Computed values

Within TPSS, ordered TaW1.5Mo0.5N3 [Amm2, No. 38] is found to have a mean density of states in a window of roughly ±0.4 eV centred on E_F of 0.451 states/eV per atom.

Within PBEsol, spinel copper(II) gallate [Fd-3m, No. 227] is found to have a mean density of states in a window of roughly ±0.4 eV centred on E_F of 0.454 states/eV per atom, a spin polarization near E_F of -77.06 % and a highest spin moment of any atom of 0.614 μ_B.

Fe2AlO4 [Imma] was studied in r²SCAN (remark: not the ground state), where its mean density of states in a window of roughly ±0.4 eV centred on E_F equals 0.341 states/eV per atom, its spin polarization near E_F equals -99.97 % and its highest spin moment of any atom equals 3.970 μ_B.

Within WC, Ni3TlTe3 [P63/m, No. 176] is found to have a mean density of states in a window of roughly ±0.4 eV centred on E_F of 0.843 states/eV per atom.

In experiments on FePd (P4/mmm), the ordered moment is 3.01 μB (for Fe, extrapolated from room temperature to 0 K, by neutron diffraction). Within PBEsol, L10 iron palladium (spins alternating (001) planes) is found to have a mean density of states in a window of roughly ±0.4 eV centred on E_F of 1.026 states/eV per atom, a highest spin moment of any atom of 2.905 μ_B and a relative energy vs. the run started from ferromagnetic order of 66.88 meV per Fe atom.

Within LDA, HfMo2ReS8 [P3m1, No. 156] is found to have a mean density of states in a window of roughly ±0.4 eV centred on E_F of 0.283 states/eV per atom and a highest spin moment of any atom of 0.000 μ_B.

Within LDA, Hg2Sb2Te5 [P-3m1, No. 164] (P-3m1 order with 43% unlike pairs) is found to have a mean density of states in a window of roughly ±0.4 eV centred on E_F of 0.432 states/eV per atom.

ZrSi5C2Ge4 [Cm, No. 8] was studied in PBE (remark: doubtful), where its mean density of states in a window of roughly ±0.4 eV centred on E_F equals 0.121 states/eV per atom.

AlTaSe4 [I41md, No. 109] was studied in rSCAN, where its mean density of states in a window of roughly ±0.4 eV centred on E_F equals 0.200 states/eV per atom.

CSi2 [P3m1] was studied in MS2, where its mean density of states in a window of roughly ±0.4 eV centred on E_F equals 0.137 states/eV per atom.

La3Ti2AlO9 [P4/mmm, No. 123] (at 16 GPa) was studied in r²SCAN, where its mean density of states in a window of roughly ±0.4 eV centred on E_F equals 0.252 states/eV per atom.

As measured, TiFe2 (P63/mmc) has an ordered moment of 1.4 μB (for Fe, the largest, on the 6h site, at 4 K). Within r²SCAN, C14 Laves phase TiFe2 [P63/mmc] (+1.2% uniaxial strain along [0001]) (remark: doubtful) is found to have a mean density of states in a window of roughly ±0.4 eV centred on E_F of 0.646 states/eV per atom, a spin polarization near E_F of -13.81 % and a highest spin moment of any atom of 2.421 μ_B.

Within LDA, TiTaWCo9 [P3m1] (+2.4% uniaxial strain along [0001]) is found to have a mean density of states in a window of roughly ±0.4 eV centred on E_F of 1.138 states/eV per atom.

Within r²SCAN, FeCo2Pt [Cm, No. 8] is found to have a mean density of states in a window of roughly ±0.4 eV centred on E_F of 0.822 states/eV per atom, a spin polarization near E_F of -67.30 % and a highest spin moment of any atom of 3.083 μ_B.

Within PBE, Sr5Al9 [R-3m, No. 166] (+1% biaxial strain in the (0001) plane) is found to have a mean density of states in a window of roughly ±0.4 eV centred on E_F of 0.454 states/eV per atom, a strain energy per atom of 1.479 meV atom⁻¹ and an average in-plane stress (tensile positive) of 0.985 GPa.

When unstrained MnAu (body-centred tetragonal, c/a < 1, P4/mmm) is measured, the ordered moment is 4.2 μB (for Mn). Within PBEsol, B2 MnAu [Pm-3m] (-1.5% biaxial strain in the (111) plane) is found to have a mean density of states in a window of roughly ±0.4 eV centred on E_F of 0.582 states/eV per atom and a highest spin moment of any atom of 3.785 μ_B.

Within LDA, ordered ScTa0.5Nb0.5N2 [P3m1, No. 156] (at 7.5 GPa) is found to have a mean density of states in a window of roughly ±0.4 eV centred on E_F of 0.120 states/eV per atom.

Within PBE+rVV10L, ScRh6C2Te2 [Pm, No. 6] is found to have a mean density of states in a window of roughly ±0.4 eV centred on E_F of 0.550 states/eV per atom.

Within GFN1-xTB (tight binding), ordered NbMoS0.5Se3.5 [P3m1, No. 156] is found to have a mean density of states in a window of roughly ±0.4 eV centred on E_F of 0.543 states/eV per atom.